DyCu(TeO3)2Cl (P21/c): calculated and measured properties

Volume: calculated: r2SCAN meta-GGA 16.48 Å³/atom; r²SCAN+U 16.54 Å³/atom | experiment: 16.48 Å³/atom (293 K, diffraction)